{"formula": "Mn2PdZn", "sg": "P4/mmm", "xc": "PBEsol", "remark": "not the ground state", "net spin moment [μB/atom]": 1.93}
{"formula": "CdTiO2Cl2", "sg": "Pmm2", "xc": "LDA", "remark": "doubtful", "hole effective mass (harmonic mean over directions) [mₑ]": 1.258}
{"formula": "TiZn2", "sg": "P63/mmc", "case": "on the lattice of MgZn2", "xc": "PBE", "remark": "doubtful", "N(E) within ~0.4 eV of EF [states/eV per atom]": 1.160}
{"formula": "FeNi2Cd3", "sg": "Fd-3m", "xc": "PBE", "lattice parameter along the a axis [Å]": 11.52}
{"formula": "KFeSe2", "sg": "C2/c", "case": "+2% biaxial strain in the (001) plane", "xc": "r2SCAN", "lattice parameter along the a axis [Å]": 7.511, "cell length b [Å]": 12.01, "unit-cell parameter c [Å]": 5.643, "ρ [g/cm^3]": 3.611, "average distance from each atom to its closest neighbor [Å]": 2.622, "shortest Se–X distance (X in the first shell) [Å]": 2.359}
{"formula": "LiNbO3", "sg": "C2/m", "case": "-1.6% uniaxial strain along [010]", "xc": "LDA", "remark": "doubtful", "hole effective mass (harmonic mean over directions) [mₑ]": 1.384}
{"formula": "BiSb", "sg": "R3m", "xc": "PBE", "ΔEf [eV atom⁻¹]": -0.01}
{"formula": "TiCd", "sg": "P4/nmm", "measured": "volume 18.88 Å³/atom (diffraction)", "xc": "LAK", "volume per atom [Å³/atom]": 20.1}
{"formula": "B2 RuAl", "sg": "Pm-3m", "case": "+0.75% biaxial strain in the (111) plane", "xc": "WC+SOC", "N(E) within ~0.2 eV of EF [states/eV per atom]": 0.781, "mean carrier speed at the Fermi energy [10⁵ m/s]": 5.523}
{"formula": "In4Ga2PSb5", "sg": "P3m1", "xc": "vdW-DF-C09", "volume per atom [Å³/atom]": 31.7}
{"formula": "Cs2AlGaS4", "sg": "C2", "xc": "rev-vdW-DF2", "electron effective mass [mₑ]": 0.36}
{"formula": "rutile-type MnF2", "measured": "bulk modulus 89.81 GPa (rutile, 298 K, adiabatic, Hill average from single-crystal elastic constants, ultrasonic pulse)", "xc": "r2SCAN", "compression modulus [GPa]": 101}
{"formula": "ReMoO6", "sg": "P4/mmm", "xc": "PBEsol", "ρ [g/cm^3]": 5.867, "average distance from each atom to its closest neighbor [Å]": 1.871, "lattice parameter along the a axis [Å]": 3.766, "unit-cell parameter c [Å]": 7.545, "⟨dNN⟩ (Re site, 6-fold coordination) [Å]": 1.873}
{"formula": "Cd5Hg2S7", "sg": "R3m", "xc": "PET-OMat-S (machine-learned potential)", "C44 [GPa]": 15.18, "Voigt-Reuss-Hill Poisson ratio ν_VRH": 0.348, "longitudinal sound speed in the polycrystalline material [km s⁻¹]": 3.765, "transverse sound velocity vt of the polycrystalline aggregate [km s⁻¹]": 1.818, "elastic-constant Debye temperature TD [K]": 204.4}
{"formula": "V2Se5", "sg": "Cmmm", "xc": "PET-OMat-S (machine-learned potential)", "lowest zone-centre optic mode frequency (negative when imaginary) [cm-1]": -91.66}
{"formula": "PtNi3Ge2Si2", "sg": "Pm", "xc": "PET-OMat-S (machine-learned potential)", "shear modulus (VRH average) [GPa]": 55.42, "E_VRH [GPa]": 147.9}
{"formula": "CoNiIn2", "sg": "P4/mmm", "xc": "PBEsol", "C12 [GPa]": 121.4, "C13 [GPa]": 123.7, "C33 [GPa]": 188.8, "C44 [GPa]": 79.86, "largest on-site spin moment [μB]": 0.717, "Voigt-Reuss-Hill Poisson ratio ν_VRH": 0.331}
{"formula": "B2 CoSi", "xc": "PBEsol", "N(E) within ~0.2 eV of EF [states/eV per atom]": 0.911, "mean carrier speed at the Fermi energy [10⁵ m/s]": 2.621, "spin polarisation near the Fermi level [%]": -51.99, "largest on-site spin moment [μB]": 0.437}
{"formula": "LaCuOSe", "sg": "P4/nmm", "case": "-1% biaxial strain in the (110) plane", "measured": "LaCuOSe (P4/nmm): hole mass 1.6 m_e (film, 1.7e+21 carriers per cm³, Mg-doped, degenerate, Drude analysis with Hall data, free-carrier absorption)", "xc": "AM05", "hole effective mass (harmonic mean over directions) [mₑ]": 0.564, "energy difference ΔE with respect to the unstrained lattice [meV atom⁻¹]": 1.487, "avg. in-plane stress (+ = tension) [GPa]": -1.358}
{"formula": "WS2", "sg": "R3m", "case": "at 3 GPa", "measured": "WS2 (3R, R3m) at ambient pressure: smallest direct gap 2.06 eV (77 K, A exciton transition energy, exciton binding not added)", "xc": "LDA (VWN)", "calculated minimum direct energy gap [eV]": 1.934}
{"formula": "ordered In0.25Ga0.375Sc0.375N", "sg": "Pm", "xc": "r2SCAN", "⟨dNN⟩ (Sc site, 4-fold coordination) [Å]": 2.101}
{"formula": "CdSnO3", "sg": "R32", "xc": "PBEsol", "remark": "without LO-TO splitting", "highest optical phonon frequency at Γ [cm-1]": 614}
{"formula": "ordered PdGe0.5Si0.5", "sg": "Pmc21", "case": "-3% biaxial strain in the (001) plane", "xc": "PBEsol", "volume per atom [Å³/atom]": 14.8}
{"formula": "WMoSTe3", "sg": "P3m1", "xc": "HSEsol", "calculated minimum direct energy gap [eV]": 1.042}
{"formula": "ordered Mg0.2Cd0.8Se0.6Te0.4", "sg": "R3m", "xc": "PBE+D4", "electron effective mass [mₑ]": 0.08}
{"formula": "Ta3Ge4Si2", "sg": "C2", "case": "+2.25% shear strain between [010] and [001]", "xc": "rev-vdW-DF2", "N(E) within ~0.2 eV of EF [states/eV per atom]": 0.393, "energy difference ΔE with respect to the unstrained lattice [meV atom⁻¹]": 2.742, "σ_shear [GPa]": 2.445}
{"formula": "ScCuTi2O6", "sg": "I-42m", "xc": "PBE", "remark": "doubtful", "hole effective mass (harmonic mean over directions) [mₑ]": 4.439}
{"formula": "CoGe", "sg": "Pm-3m", "xc": "PBE", "net spin moment [μB/atom]": 0.37}
{"formula": "ordered Zr0.5Ti0.5Si0.5Ge0.5", "sg": "Pm", "xc": "PET-OMAD-S (machine-learned potential)", "lowest zone-centre optic mode frequency (negative when imaginary) [cm-1]": 103.2}
{"formula": "TiPtTe4", "sg": "P2/m", "xc": "PBE+D3(BJ)", "N(E) within ~0.2 eV of EF [states/eV per atom]": 0.586, "spin polarisation near the Fermi level [%]": 20.01, "largest on-site spin moment [μB]": 0.188}
{"formula": "Ni3Fe", "sg": "C2/m", "case": "-0.5% biaxial strain in the (001) plane", "measured": "unstrained Ni3Fe (Pm-3m): ordered moment 3 μB (for Fe, ordered alloy, approximate value, neutron scattering)", "xc": "PBE", "N(E) within ~0.2 eV of EF [states/eV per atom]": 1.208, "mean carrier speed at the Fermi energy [10⁵ m/s]": 2.530, "spin polarisation near the Fermi level [%]": -73.25, "largest on-site spin moment [μB]": 2.712, "energy difference ΔE with respect to the unstrained lattice [meV atom⁻¹]": 0.547, "avg. in-plane stress (+ = tension) [GPa]": -1.488}
{"formula": "ordered Si0.5Sn0.5", "sg": "R-3m", "case": "+2% biaxial strain in the (11-20) plane", "xc": "PBEsol", "remark": "without LO-TO splitting", "highest optical phonon frequency at Γ [cm-1]": 420}